DFT results

ZrPt7 (Fm-3m), -3% uniaxial strain along [111]; EAM (force field); volume per atom: 16.1 Å3/atom
PtPd3Ni4 (I4/mmm); EAM (force field); volume per atom: 12.9 Å3/atom
TiNiPt2AlGa (Amm2); DFT (r2SCAN); volume per atom: 14.2 Å3/atom
Mg3HfCo8 (P3m1); MACE-MPA-0 (machine-learned potential); volume per atom: 13.3 Å3/atom
Ruddlesden–Popper Sr3V2O7, +2.4% uniaxial strain along [100]; CHGNet 0.3.0 (machine-learned potential); volume per atom: 13.1 Å3/atom
Ge5Se4Te (Immm); DFT (PBEsol); volume per atom: 22.4 Å3/atom
CaCuAs (calcium copper arsenide) (P-62m); DFT (r2SCAN); volume per atom: 18.9 Å3/atom
SrCaPd2CuGe3 (P1), +2% uniaxial strain along [001]; DFT (PBEsol); volume per atom: 19.6 Å3/atom
Ba4ZrSn2RuO12 (R-3m); DFT (PBEsol); volume per atom: 14.8 Å3/atom
KIrO2 (potassium iridium oxide) (P-3m1); GAM; volume per atom: 14.1 Å3/atom
HfIr3 intermetallic (Pm-3m); rSCAN; volume per atom: 15.3 Å3/atom; vs experiment: volume = 15.13 Å³/atom (diffraction)
NiAgCu5 (R3m), +2% biaxial strain in the (0001) plane; SevenNet-l3i5 (machine-learned potential); volume per atom: 13.0 Å3/atom